DFT results

With MACE-MPA-0 (machine-learned potential), we obtain for tetragonal B2MoRe (space group No. 119) ((1+1) SL) an elastic-constant Debye temperature T_D of 558.0 K.

With evGW@r2SCAN, we obtain for tetragonal CoIrNb2Si2 (space group No. 115) ((1+1) SL) a theoretical E_gap of 0.55 eV.

With DFT (PBEsol), we obtain for tetragonal AgCuO2P2Th2 (space group No. 115) a volume per atom of 16.0 Å3/atom.

Calculations on tetragonal ordered Mg0.5Cd0.5Se (space group No. 123) with PET-OMAD-S (machine-learned potential) yield an E_form of -0.85 eV/atom.

Calculations on TiNb (space group Pmmn) with optB88-vdW yield a density of states N(E) averaged over approximately E_F ± 0.4 eV of 1.652 states/eV per atom.

With DFT (PBEsol), we obtain for monoclinic CaGaPd2Sr (space group No. 5) ((1+1) SL) a density of states N(E) averaged over approximately E_F ± 0.4 eV of 0.470 states/eV per atom.

Calculations on NbPt3 (space group I4/mmm) with r2SCAN+SOC (remark: doubtful: it includes the strain energy of another functional's geometry) yield an E_form of -0.68 eV/atom.

Calculations on orthorhombic MoPdPt (space group No. 44) with DFT (r2SCAN) yield a cell parameter a of 2.757 Å, a b-axis length of 3.950 Å, a cell parameter along the c axis of 8.262 Å, a ρ_calc of 14.67 g/cm3, an avg. NN distance r_NN of 2.728 Å and an average distance d_avg from Mo to the 12 nearest atoms of 2.765 Å.

In experiments on MnSe (Fm-3m), the formation enthalpy is -177.9 kJ/mol (α, 298 K). With DFT (r2SCAN), we obtain for rock-salt MnSe (remark: not the ground state) an E_form of -0.87 eV/atom.

Calculations on tetragonal Au3GaTe4 (space group No. 121) with r2SCAN+D4 yield a density of states N(E) averaged over approximately E_F ± 0.4 eV of 0.469 states/eV per atom.

With AM05, we obtain for monoclinic CoCr3NbTa (space group No. 10) ((1+1) SL) a net spin moment of 0.06 Bohr magnetons per atom.

Calculations on CuRuAl2 (space group P4/mmm) (2 + 2 superlattice) with DFT (r2SCAN) yield a ρ_calc of 6.897 g/cm3, an avg. NN distance r_NN of 2.548 Å, a cell parameter a of 3.005 Å, a cell parameter along the c axis of 11.66 Å, an average distance d_avg from Ru to the 8 nearest atoms of 2.558 Å and an average distance d_avg from Cu to the 8 nearest atoms of 2.596 Å.

Calculations on TaTiSi (space group P4/nbm) (2 + 2 superlattice) with r2SCAN+SOC yield a density of states N(E) averaged over approximately E_F ± 0.4 eV of 0.541 states/eV per atom.

Calculations on tetragonal CuHfSc2 (space group No. 123) with hybrid DFT (HSE06) (remark: doubtful: it includes the strain energy of another functional's geometry) yield an E_form of -0.08 eV/atom.

As measured, Al2Np (Fd-3m) has a saturation moment per atom of 0.4033 μB (bulk magnetization). Calculations on hexagonal Al2Np (space group No. 191) with HSE12s yield a net spin moment of 1.54 Bohr magnetons per atom.

With PET-OMat-S (machine-learned potential), we obtain for trigonal Na2SSeSr (space group No. 164) ((2+2) SL) a bulk modulus B of 33 GPa.

As measured, Cu2GeS3 (Cc) has a density of 4.413 g/cm³ (monoclinic, calculated from X-ray cell) and a = 5.3 Å (on the paper's own axes). With DFT (PBEsol), we obtain for monoclinic Cu2GeS3 (space group Cc) a ρ_calc of 4.564 g/cm3, an avg. NN distance r_NN of 2.239 Å, a cell parameter a of 6.384 Å, a b-axis length of 11.13 Å, a cell parameter along the c axis of 6.417 Å and an interaxial angle β in the conventional cell of 109.2 deg.

Calculations on orthorhombic KNb2O6Rb (space group No. 38) ((1+1) SL) with hybrid DFT (HSE06) yield an E_form of -2.61 eV/atom.

As measured, Co0.5Ni0.5 (alloy, Fm-3m) has a magnetic anisotropy constant of -0.0108 MJ/m³ (293 K, K1; composition in %). As measured, CoNi (Fm-3m) has an ordered moment of 1.8 μB (for Co, neutron diffraction). With DFT (PBEsol), we obtain for CoNi (space group P4/nmm) (2 + 2 superlattice) a density of states N(E) averaged over approximately E_F ± 0.4 eV of 1.196 states/eV per atom, a spin polarization near E_F of -59.90 %, a max. atomic spin moment m_s of 1.603 μB, a magnetocrystalline anisotropy energy (positive for an easy axis) of -0.017 meV/atom, a magnetocrystalline anisotropy energy density (positive for an easy axis) of -0.270 MJ/m³ and an orbital magnetic moment μ_L of the most magnetic species of 0.070 μB.

Calculations on monoclinic Co2S3Se3V2 (space group No. 6) ((1+1) SL) with LAK yield a density of states N(E) averaged over approximately E_F ± 0.4 eV of 0.474 states/eV per atom.

With HISS, we obtain for a sheet of Mg2Ga2S5 (two layers, parallel, S over S) a theoretical direct gap E_g,dir of 3.001 eV.

Calculations on CaCdSi2O6 (space group P4/mmm) (1 + 1 superlattice) with DFT (PBEsol) yield a harmonic mean of the directional hole effective masses of 1.124 m₀, a polycrystalline shear modulus in the Voigt-Reuss-Hill approximation of 134.6 GPa, an E_VRH of 340.0 GPa, a Hill-averaged Poisson ratio of 0.263, an aggregate compressional wave velocity V_P of 8.693 km/s and a transverse sound velocity v_t of the polycrystalline aggregate of 4.930 km/s.

Calculations on tetragonal MnRhZn2 (space group No. 123) with r2SCAN-L (remark: doubtful: it includes the strain energy of another functional's geometry) yield an E_form of -0.26 eV/atom.

Calculations on Mg2Cd2Hg2S4TeSe (space group Cm) (2 + 2 superlattice) with DFT (PBEsol) yield a volume per atom of 26.3 Å3/atom.

Calculations on orthorhombic AlCo2GaSc (space group No. 67) ((2+2) SL) with DFT (PBEsol) yield a density of states N(E) averaged over approximately E_F ± 0.4 eV of 0.781 states/eV per atom.

Calculations on triclinic AgAl2Au (space group No. 2) ((2+2) SL) with DFT (r2SCAN) yield a ρ_calc of 8.800 g/cm3, an avg. NN distance r_NN of 2.620 Å, a cell parameter a of 6.310 Å, a b-axis length of 6.544 Å, a cell parameter along the c axis of 6.574 Å and an average distance d_avg from Au to the 6 nearest atoms of 2.668 Å.

Calculations on monoclinic CoScTi2 (space group No. 11) with MACE-MPA-0 (machine-learned potential) yield a polycrystalline shear modulus in the Voigt-Reuss-Hill approximation of 37.18 GPa, an E_VRH of 98.53 GPa, a Hill-averaged Poisson ratio of 0.325, an aggregate compressional wave velocity V_P of 5.392 km/s, a transverse sound velocity v_t of the polycrystalline aggregate of 2.745 km/s and an elastic-constant Debye temperature T_D of 357.6 K.

With OFR2, we obtain for monoclinic HfTe8Ti2Zr (space group No. 11) ((2+2) SL) (remark: doubtful: the k-mesh, or the interpolation on it, may be too coarse) a density of states N(E) averaged over approximately E_F ± 0.4 eV of 0.421 states/eV per atom.

Calculations on orthorhombic CoNiPt2Ru2V2 (space group No. 47) ((1+1) SL) with DFT (r2SCAN) yield a ρ_calc of 13.02 g/cm3, an avg. NN distance r_NN of 2.577 Å, a cell parameter a of 3.584 Å, a b-axis length of 3.704 Å, a cell parameter along the c axis of 7.799 Å and an average distance d_avg from Ni to the 12 nearest atoms of 2.647 Å.

With MACE-MPA-0 (machine-learned potential), we obtain for tetragonal Cu4Rh (space group No. 87) a volume per atom of 12.5 Å3/atom.

Calculations on tetragonal GeO4Zr (space group No. 141) with GW (G0W0@r2SCAN) yield a theoretical E_gap of 6.75 eV.

With OFR2, we obtain for CuAl4 (space group C2/m) a density of states N(E) averaged over approximately E_F ± 0.4 eV of 0.354 states/eV per atom.